Ba4TeSe3 in Pm-3m
functional: LDA
lowest ω_opt(Γ) (< 0 if imaginary): 44.05 cm^-1

GaI3, 2D form, with the lattice vectors of InI3
functional: PET-OMAD-S (machine-learned potential)
lowest ω_opt(Γ) (< 0 if imaginary): 36.11 cm^-1

Al3Sn in P63/mmc
functional: PBEsol
lowest ω_opt(Γ) (< 0 if imaginary): 43.25 cm^-1

wurtzite MgO in P63mc, sheared by +3.38% between the [1-100] and [11-20] axes
functional: PET-OMAD-S (machine-learned potential)
lowest ω_opt(Γ) (< 0 if imaginary): 179.6 cm^-1

tetradymite-type Sb2SeTe2 in R-3m, uniaxially strained by +2.4% along [0001]
functional: PBE+D3(BJ)
lowest ω_opt(Γ) (< 0 if imaginary): 47.41 cm^-1

marcasite-type OsAs2
functional: MACE-MPA-0 (machine-learned potential)
lowest ω_opt(Γ) (< 0 if imaginary): 116.3 cm^-1

GaScAl2O6 in Imm2
functional: PBEsol
lowest ω_opt(Γ) (< 0 if imaginary): 56.50 cm^-1
⟨ε∞⟩: 4.280
directionally averaged long-wavelength refractive index: 2.069

Mn4N in P-43m
functional: PET-OMat-S (machine-learned potential)
lowest ω_opt(Γ) (< 0 if imaginary): 120.6 cm^-1

β-quartz GeO2
functional: PBEsol
lowest ω_opt(Γ) (< 0 if imaginary): -109.8 cm^-1
⟨ε∞⟩: 2.776
experiment: GeO2 (P42/mnm): electronic permittivity 4.4 (along c)

PdCoSi2 in P4/mmm
functional: MACE-MPA-0 (machine-learned potential)
remark: doubtful: it relaxed to a cell whose proportions differ from the given one's by over 8%
lowest ω_opt(Γ) (< 0 if imaginary): -67.60 cm^-1

AlBO3 in R-3c, with the lattice vectors of CrBO3
functional: PET-OMat-S (machine-learned potential)
lowest ω_opt(Γ) (< 0 if imaginary): 224.1 cm^-1

BAs in P63/mmc, (0001) biaxial strain, ε = -0.5%
functional: GFN1-xTB (tight binding)
lowest ω_opt(Γ) (< 0 if imaginary): -215.5 cm^-1

Al2PSb in R3m
functional: revTPSS
lowest ω_opt(Γ) (< 0 if imaginary): 69.06 cm^-1

AuLiTe4 in P2/c
functional: MACE-MPA-0 (machine-learned potential)
lowest ω_opt(Γ) (< 0 if imaginary): 37.30 cm^-1

MgF2 in Pa-3, P = 10 GPa
functional: PBEsol
lowest ω_opt(Γ) (< 0 if imaginary): 106.5 cm^-1
⟨ε∞⟩: 2.111
directionally averaged long-wavelength refractive index: 1.453
birefringence (ne − no): 0.000
experiment: MgF2 (P42/mnm) at ambient pressure: refractive index 1.34 (typical value), size of the birefringence 0.012 (single crystal, green light, optically positive); MgF2 (rutile, P42/mnm) at ambient pressure: electronic permittivity 1.9

half-Heusler TiPtGe in F-43m, +2.4% uniaxial strain along [001]
functional: PET-OMAD-S (machine-learned potential)
lowest ω_opt(Γ) (< 0 if imaginary): 194.3 cm^-1

SiGe in P-3m1, +2.4% biaxial strain in (11-20), no Poisson relaxation
functional: BLYP
lowest ω_opt(Γ) (< 0 if imaginary): 89.80 cm^-1

TaWGe2Si2 in Amm2
functional: PET-OMat-S (machine-learned potential)
lowest ω_opt(Γ) (< 0 if imaginary): 119.0 cm^-1

half-Heusler HfNiSi, P = 4 GPa
functional: PBEsol
lowest ω_opt(Γ) (< 0 if imaginary): 256.9 cm^-1

WN in P63mc
functional: PBEsol
lowest ω_opt(Γ) (< 0 if imaginary): 84.30 cm^-1

Cd4SSe2Te in P3m1, (0001) biaxial strain, ε = +1%
functional: PBEsol
lowest ω_opt(Γ) (< 0 if imaginary): 22.77 cm^-1

ZnSiN2 in R3m, -1.6% biaxial strain in the (0001) plane
functional: PBEsol
lowest ω_opt(Γ) (< 0 if imaginary): 161.1 cm^-1

Fe2CoMnB2 in Fmm2
functional: MACE-MPA-0 (machine-learned potential)
lowest ω_opt(Γ) (< 0 if imaginary): 83.71 cm^-1

Fe5Co4Ni in P4/mmm
functional: MACE-MPA-0 (machine-learned potential)
lowest ω_opt(Γ) (< 0 if imaginary): 89.85 cm^-1

Sb2S3, 2D form
functional: PBE
lowest ω_opt(Γ) (< 0 if imaginary): 49.65 cm^-1

CeZr in R-3m
functional: PET-OMat-S (machine-learned potential)
lowest ω_opt(Γ) (< 0 if imaginary): 34.08 cm^-1

HfS2, sheet
functional: PBE
lowest ω_opt(Γ) (< 0 if imaginary): 146.3 cm^-1

TiAl3 in P4/mmm
functional: PBE
lowest ω_opt(Γ) (< 0 if imaginary): 93.01 cm^-1

HfVO4 in Pmn21
functional: MACE-MPA-0 (machine-learned potential)
lowest ω_opt(Γ) (< 0 if imaginary): 80.69 cm^-1

Co2Ni2Si7Ge in Fmm2
functional: PET-OMat-S (machine-learned potential)
lowest ω_opt(Γ) (< 0 if imaginary): 145.5 cm^-1

alpha-Zr, uniaxially strained by +1% along [11-20]
functional: EAM (force field)
lowest ω_opt(Γ) (< 0 if imaginary): 86.67 cm^-1

L10 AuAg in P4/mmm, (100) biaxial strain, ε = -0.5%
functional: PBE
lowest ω_opt(Γ) (< 0 if imaginary): 91.05 cm^-1